{"compound": "cubic MgIn2S4", "space_group": "Fd-3m", "method": "HSE06", "calculated energy band gap [eV]": 2.75}
{"compound": "Rh3In6Te", "space_group": "Fmm2", "system": "(100) surface", "method": "r²SCAN", "CO2 adsorption energy ΔE_ads in the molecular state from r2SCAN [eV]": -0.16}
{"compound": "rhombohedral Y8C3OSe4", "space_group": "R-3m", "system": "(01-12) surface", "method": "r²SCAN", "γ_surf [J/m2]": 0.81}
{"compound": "Nb4MoTe4", "space_group": "I4/m", "method": "r²SCAN", "bulk elastic modulus [GPa]": 63}
{"compound": "monoclinic Zr19N20", "space_group": "P21/m", "method": "r²SCAN", "magnetization M [μB per atom]": 0.00}
{"compound": "rhombohedral ScV7O19", "space_group": "R-3", "method": "r²SCAN", "shear elastic modulus [GPa]": 6, "tensile modulus [GPa]": 13}
{"compound": "MgP2O6", "space_group": "C2/c", "method": "r²SCAN", "bulk elastic modulus [GPa]": 67}
{"compound": "monoclinic Ti9C6Bi2", "space_group": "C2/m", "method": "r²SCAN", "magnetization M [μB per atom]": 0.00}
{"compound": "CdI", "space_group": "P-3m1", "method": "r²SCAN", "optical dielectric constant calculated with r2SCAN": 5.17}
{"compound": "Ba2CuP", "space_group": "P63/mmc", "method": "r2SCAN+rVV10", "bulk elastic modulus [GPa]": 15}
{"compound": "Hf3NiSb7", "space_group": "Pnma", "method": "r²SCAN", "bulk elastic modulus [GPa]": 97}
{"compound": "orthorhombic Bi2OS2", "space_group": "Pnma", "method": "HSE06", "calculated smallest direct gap [eV]": 1.94, "measured": "Bi2OS2 (P4/nmm): optical gap = 0.99 eV (from a Tauc plot that assumes a direct transition, at an unstated temperature, by diffuse reflectance, on a powder)"}